DFT results

NiFeTe<sub>2</sub> [P-3m1, trigonal], -3.6% biaxial strain in the (11-20) plane | PBEsol | density of states N(E) averaged over approximately E<sub>F</sub> ± 0.2 eV 0.896 states/eV per atom | Fermi-surface average of v<sub>F</sub> 3.212 10⁵ m/s | E<sub>strained</sub> − E<sub>unstrained</sub> 32.08 meV per atom | ⟨σ<sub>∥</sub>⟩ (tension positive) -8.718 GPa
Ni<sub>2</sub>CoMn [Pmmm, orthorhombic], +0.5% biaxial strain in the (010) plane | PBEsol | maximum first-shell Ni–neighbour separation r<sub>max</sub> 2.538 Å | out-of-plane strain ε<sub>⊥</sub> for the (010) orientation -0.525 %
zinc-blende copper(I) chloride [F-43m, cubic], started as zinc blende | PBEsol | incompressibility 63 GPa; vs experiment: bulk modulus = 38.1 GPa (powder, high-pressure neutron diffraction)
CrB-type AlHf, at 5 GPa | r²SCAN | maximum first-shell Hf–neighbour separation r<sub>max</sub> 3.237 Å | (V − V<sub>0</sub>)/V<sub>0</sub> -3.646 %
Mg2Cd4ZnS7 [R-3m] | r²SCAN | calculated E<sub>g</sub>^dir 1.067 eV
Pb<sub>3</sub>S<sub>2</sub>Se [P-3m1, trigonal] | PBEsol | frequency of the lowest Γ-point optical mode (negative values denote imaginary frequencies) 29.65 cm⁻¹
ordered Ta<sub>0.5</sub>Nb<sub>0.5</sub>C [P-6, hexagonal], +3% biaxial strain in the (0001) plane | LDA | a-axis length 5.386 Å | c 5.821 Å | mass density 10.15 g/cc | average distance from each atom to its closest neighbor 2.155 Å | shortest Nb–neighbor distance in the first coordination shell 2.192 Å | maximum first-shell Nb–neighbour separation r<sub>max</sub> 2.216 Å
CrNaSSe [R3m, rhombohedral] | PBE | net spin moment 0.75 μB per atom